First-principles data

Task: estimate the PET-OMAD-S (machine-learned potential) result for HfWN2 (P-6m2).
Answer: shear modulus (Hill average) 133.2 GPa, Young's modulus (Hill average) 346.7 GPa, elastic constant C11 461.5 GPa, elastic constant C12 204.8 GPa, elastic constant C13 216.0 GPa and elastic constant C33 423.4 GPa

Q: What does GFN1-xTB (tight binding) give for CuPt-ordered AsGa₂P (-1% biaxial strain in the (0001) plane)?
A: The energy relative to the unstrained cell is 2.122 meV/atom and the mean in-plane stress, positive in tension is -1.470 GPa.

Task: estimate the DFT-LDA result for tetragonal Si₃Sn (P4̄m2, No. 115).
Answer: density 3.685 g/cm³, mean distance to the nearest neighbour 2.420 Å, lattice constant a 4.004 Å, lattice constant c 5.705 Å and mean distance from the Sn site to its 4 nearest neighbours 2.541 Å

Task: estimate the PET-MAD-S 1.6 (machine-learned potential) result for Pu2C3-type lanthanum sesquicarbide (+1.6% biaxial strain in the (001) plane).
Answer: volume 17 Å³ per atom
Experimentally, unstrained La2C3 (I-43d) has a volume of 17.14 Å³/atom (diffraction).

Q: What does PET-MAD-S 1.6 (machine-learned potential) give for magnesite (magnesium carbonate) (R3̄c, No. 167) (remark: without LO-TO splitting)?
A: The highest zone-center phonon frequency is 1441 cm⁻¹.
Measurements on it find a highest zone-centre phonon of 1446 cm⁻¹ (single crystal, Raman).

Q: What does PET-MAD-S 1.6 (machine-learned potential) give for GeGa2Te4 (I-4m2) (remark: without LO-TO splitting)?
A: The highest zone-center phonon frequency is 203 cm⁻¹.

Task: estimate the DFT (PBEsol) result for tetragonal LaNbS₄ (I4̄m2, No. 119).
Answer: density of states within about 0.2 eV of the Fermi level 0.130 states/eV per atom

Q: What does DFT (PBEsol) give for cubic CoSiV (F4̄3m, No. 216) (-2% biaxial strain in the (001) plane) (remark: doubtful)?
A: The static dielectric constant is 42.

Q: What does PBEsol+D3(BJ) give for SrAgSeH (P4/nmm)?
A: The volume is 18 Å³ per atom.

Task: estimate the DFT-LDA result for orthorhombic B₇InN₇P (Imm2, No. 44).
Answer: density of states within about 0.4 eV of the Fermi level 0.073 states/eV per atom

Task: estimate the PBE+U result for orthorhombic Co₆Eu₂P₆Sr (Immm, No. 71).
Answer: volume 16 Å³ per atom

Task: estimate the LAK result for SnGeSi4O12 (C2) (remark: doubtful: it includes the strain energy of another functional's geometry).
Answer: formation energy -2.6 eV per atom

Task: estimate the PET-MAD-S 1.6+D3(BJ) (machine-learned potential) result for trigonal Ga₇InSb₈ (P3m1, No. 156).
Answer: lowest optical phonon at the zone centre (negative if imaginary) 21.73 cm⁻¹

Task: estimate the DFT (PBE) result for LiCaAlAs2 (Pmmm).
Answer: formation energy -0.3 eV per atom

Q: What does DFT (PBEsol) give for tetragonal Al₆CoRhRu₄ (P4mm, No. 99)?
A: The calculated band gap is 0.0 eV.

Q: What does PBE+D3 give for ZnSnO2 (P4mm)?
A: The formation energy is -1.2 eV per atom.